{"compound": "Sc5BiTe4", "space_group": "Immm", "system": "neutral Sc vacancy (site 3 of 3), 30-atom cell", "method": "DFT (PBEsol)", "DOS near EF (about ±0.4 eV) [states/eV per atom]": 0.614}
{"compound": "BiCu2Sc2(101) surface", "space_group": "P4/mbm", "system": "film 10.0 angstroms in thickness", "method": "r2SCAN+SOC", "remark": "doubtful: it includes the strain energy of another functional's geometry", "surface formation energy [J m-2]": 1.25}
{"compound": "Ta9As2Te16", "space_group": "P1", "system": "dopants on mutually distant sites", "method": "PET-OMat-S (machine-learned potential)", "remark": "doubtful: it includes the strain energy of another functional's geometry", "pairwise interaction energy ΔE_int (positive = repulsive) [eV]": -0.187}
{"compound": "Hg3Te2Cl2", "space_group": "I213", "system": "As substituting for Te, 1 in 8", "method": "HSE06 hybrid DFT", "substitution energy [eV]": 1.29}
{"compound": "Ga2HfY2(100) surface", "space_group": "P4/mbm", "system": "film 14.5 angstroms in thickness", "method": "HSE06 hybrid DFT", "remark": "doubtful: it includes the strain energy of another functional's geometry", "surface formation energy [J m-2]": 1.78}
{"compound": "Fe6BSiGe", "space_group": "P-6", "method": "r2SCAN meta-GGA", "V/N [Å³/atom]": 11.0}
{"compound": "Al2SrGe2O8", "space_group": "P-3", "system": "N substituting for O (2-fold site), 1 out of 24", "method": "HSE06 hybrid DFT", "calculated energy gap between occupied and unoccupied states [eV]": 2.173, "total spin moment ms of the cell [μB]": 1, "largest atomic spin magnetic moment [μB]": 0.593}
{"compound": "ZnAg2GeTe4", "space_group": "I-42m", "system": "neutral Zn on the Ge site, supercell size: 32 atoms, reference: pure elements", "method": "r2SCAN meta-GGA", "defect formation energy [eV]": -0.45}
{"compound": "VZr6Sb2", "space_group": "P-62m", "method": "DFT (PBEsol)", "formation enthalpy [eV per atom]": -0.48}
{"compound": "Ge3Si5C6", "space_group": "P1", "system": "S substituting for C (site 6 of 6), 1 out of 12", "method": "r2SCAN meta-GGA", "substitution energy [eV]": 2.26}
{"compound": "Cr3KS5", "space_group": "C2/m", "system": "neutral vacancy on the Cr sublattice (site 4 of 4), 36 atoms per supercell", "method": "AM05", "remark": "not the ground state", "total spin moment ms of the cell [μB]": 30, "largest atomic spin magnetic moment [μB]": 2.821}
{"compound": "CdSb6S8I4", "space_group": "P-1", "system": "neutral S self-interstitial, 38 atoms per supercell", "method": "DFT (PBEsol)", "largest displacement of a host atom [Å]": 1.176}
{"compound": "Cu5Au(100) surface", "space_group": "Cmmm", "system": "film 11.0 angstroms in thickness", "method": "EAM (force field)", "surface formation energy [J m-2]": 1.48}
{"compound": "delafossite PdCoO2", "space_group": "R-3m", "system": "(11-20) surface, 5.6 Å film", "method": "DFT-LDA", "vacuum work function [eV]": 4.88, "expt.": "PdCoO2 (R-3m): work function = 7.8 eV (single crystal, (0001) face, scanning tunnelling microscopy)"}
{"compound": "Zr2GaN", "space_group": "P63/mmc", "system": "neutral Ga vacancy, 32-atom cell", "method": "r2SCAN meta-GGA", "average outward relaxation of the first-neighbor shell around the defect [Å]": -0.024, "largest displacement of a host atom [Å]": 0.087}
{"compound": "NiNbTi", "space_group": "Ima2", "method": "r2SCAN meta-GGA", "DOS near EF (about ±0.2 eV) [states/eV per atom]": 1.023}